First-principles data

formula; symmetry; lab value; method; remark; result
hexagonal barium strontium niobium oxide (Ba3SrNb2O9); P63/mmc, no. 194; -; DFT-HSE06; -; "electronic dielectric constant 3.64; refractive index (RI) 1.91; optical birefringence 0.095; reflectivity below the band gap 0.097; high-frequency polarizability α∞ 27.8 Å³ per formula unit"
Bi2B8O15; P-1; -; DFT-r2SCAN; -; "electronic dielectric constant 2.93; vibrational part of the static dielectric constant 4.21; refractive index (RI) 1.71; optical birefringence 0.158; reflectivity below the band gap 0.069; high-frequency polarizability α∞ 28.1 Å³ per formula unit"
rhombohedral magnesium molybdenum oxide (Mg3MoO6); R-3, no. 148; -; DFT-HSE06; -; "electronic dielectric constant 3.98; refractive index (RI) 2.00; optical birefringence 0.043; reflectivity below the band gap 0.110; high-frequency polarizability α∞ 12.9 Å³ per formula unit"
hexagonal Mg3BN3; P63/mmc, no. 194; -; DFT-HSE06; -; "electronic dielectric constant 3.71; refractive index (RI) 1.93; optical birefringence 0.213; reflectivity below the band gap 0.100; high-frequency polarizability α∞ 9.81 Å³ per formula unit"
monoclinic calcium niobium oxide (Ca4Nb2O9); P21/c, no. 14; -; DFT-HSE06; -; "electronic dielectric constant 3.97; refractive index (RI) 1.99; optical birefringence 0.050; reflectivity below the band gap 0.110; high-frequency polarizability α∞ 22.8 Å³ per formula unit"
rhombohedral rubidium erbium oxide (RbErO2); R-3m, no. 166; -; DFT-HSE06; -; "electronic dielectric constant 3.32; refractive index (RI) 1.82; optical birefringence 0.080; reflectivity below the band gap 0.085; high-frequency polarizability α∞ 6.91 Å³ per formula unit"
C4H2N5O6Rb; Pc; -; DFT-HSE06; -; "electronic dielectric constant 2.67; refractive index (RI) 1.63; optical birefringence 0.175; reflectivity below the band gap 0.058; high-frequency polarizability α∞ 18.0 Å³ per formula unit"
orthorhombic perovskite CaZrS3; -; -; DFT-r2SCAN; -; "electronic dielectric constant 8.17; vibrational part of the static dielectric constant 37.4; refractive index (RI) 2.86; optical birefringence 0.115; reflectivity below the band gap 0.232; high-frequency polarizability α∞ 18.7 Å³ per formula unit"
monoclinic manganese chromium oxide (Mn2CrO5); P2/c, no. 13; -; r2SCAN+U and HSE06; -; "electronic dielectric constant 6.87; vibrational part of the static dielectric constant 7.56; refractive index (RI) 2.62; optical birefringence 0.190; reflectivity below the band gap 0.200; high-frequency polarizability α∞ 12.6 Å³ per formula unit"
C10H8MnO6; C2/c; -; DFT-HSE06; -; "electronic dielectric constant 2.78; refractive index (RI) 1.67; optical birefringence 0.274; reflectivity below the band gap 0.063; high-frequency polarizability α∞ 22.4 Å³ per formula unit"
trigonal manganese tantalum vanadium oxide (MnTaVO6); P-31c, no. 163; -; r2SCAN+U and HSE06; has imaginary modes; "electronic dielectric constant 6.36; refractive index (RI) 2.52; optical birefringence 0.349; reflectivity below the band gap 0.187; high-frequency polarizability α∞ 15.3 Å³ per formula unit; ωLO,max 738 1/cm"
orthorhombic terbium scandium oxide (TbScO3); Pnma, no. 62; "electronic permittivity = 4.2 (single crystal, oscillator fit of polarized infrared reflectivity); TbScO3 (Pnma): refractive index = 2.11 (film, ellipsometry at 400 nm)"; DFT-r2SCAN; -; "electronic dielectric constant 4.39; vibrational part of the static dielectric constant 20.2; refractive index (RI) 2.10; optical birefringence 0.057; reflectivity below the band gap 0.125; high-frequency polarizability α∞ 7.80 Å³ per formula unit"
triclinic Na3Th(PO4)(P2O7); P-1, no. 2; -; DFT-r2SCAN; -; "electronic dielectric constant 2.73; vibrational part of the static dielectric constant 8.44; refractive index (RI) 1.65; optical birefringence 0.026; reflectivity below the band gap 0.061; high-frequency polarizability α∞ 19.8 Å³ per formula unit"
Cd4OF6; P42/nmc; -; DFT-HSE06; -; "electronic dielectric constant 2.72; refractive index (RI) 1.65; optical birefringence 0.015; reflectivity below the band gap 0.060; high-frequency polarizability α∞ 13.3 Å³ per formula unit"
ScHfWO6; P42nm; -; r2SCAN+U and HSE06; -; "electronic dielectric constant 4.64; vibrational part of the static dielectric constant 29.9; refractive index (RI) 2.16; optical birefringence 0.076; reflectivity below the band gap 0.134; high-frequency polarizability α∞ 14.1 Å³ per formula unit"
rhombohedral indium iridium selenide (InIrSe3); R-3, no. 148; -; r2SCAN and r2SCAN+rVV10; -; "electronic dielectric constant 13.8; vibrational part of the static dielectric constant 8.40; refractive index (RI) 3.71; optical birefringence 0.317; reflectivity below the band gap 0.331; high-frequency polarizability α∞ 23.6 Å³ per formula unit"
orthorhombic LiInSe2; -; refractive index = 2.5228 (single crystal, at 500 nm, least principal value, as-grown crystal, n_X); DFT-HSE06; -; "electronic dielectric constant 5.18; refractive index (RI) 2.28; optical birefringence 0.044; reflectivity below the band gap 0.152; high-frequency polarizability α∞ 14.4 Å³ per formula unit"
triclinic Ag2InAsS4; P1, no. 1; -; DFT-HSE06; -; "electronic dielectric constant 8.28; refractive index (RI) 2.88; optical birefringence 0.162; reflectivity below the band gap 0.234; high-frequency polarizability α∞ 28.4 Å³ per formula unit"
monoclinic Ba2Ca(BO3)2; C2/m, no. 12; -; DFT-HSE06; -; "electronic dielectric constant 3.10; refractive index (RI) 1.76; optical birefringence 0.104; reflectivity below the band gap 0.076; high-frequency polarizability α∞ 15.0 Å³ per formula unit"
delta-GaSe; P63mc; "GaSe (hexagonal, P-6m2): size of the birefringence = 0.34 (approximate); GaSe (phase not stated): electronic permittivity = 7 (single crystal, optical dielectric constant), refractive index = 2.94 (at 589 nm)"; r2SCAN and r2SCAN+rVV10; -; "electronic dielectric constant 6.82; vibrational part of the static dielectric constant 2.09; refractive index (RI) 2.61; optical birefringence 0.339; reflectivity below the band gap 0.199; high-frequency polarizability α∞ 7.74 Å³ per formula unit"
AgMgVO4; Pnma; -; DFT-r2SCAN; -; "electronic dielectric constant 4.35; vibrational part of the static dielectric constant 14.2; refractive index (RI) 2.08; optical birefringence 0.136; reflectivity below the band gap 0.124; high-frequency polarizability α∞ 10.5 Å³ per formula unit"
orthorhombic yttrium silver telluride (YAg5Te4); Immm, no. 71; -; r2SCAN and r2SCAN+rVV10; has imaginary modes; "electronic dielectric constant 11.6; refractive index (RI) 3.40; optical birefringence 0.510; reflectivity below the band gap 0.298; high-frequency polarizability α∞ 50.8 Å³ per formula unit; ωLO,max 163 1/cm"
Pb2CdUO6; P21/c; -; DFT-HSE06; -; "electronic dielectric constant 5.16; refractive index (RI) 2.27; optical birefringence 0.082; reflectivity below the band gap 0.151; high-frequency polarizability α∞ 21.4 Å³ per formula unit"
trigonal cesium plutonium chloride (Cs2PuCl6); P-3m1, no. 164; refractive index = 1.699 (at 589 nm, least principal value); r2SCAN+rVV10 and HSE06; -; "electronic dielectric constant 2.95; vibrational part of the static dielectric constant 3.11; refractive index (RI) 1.72; optical birefringence 0.044; reflectivity below the band gap 0.070; high-frequency polarizability α∞ 26.6 Å³ per formula unit"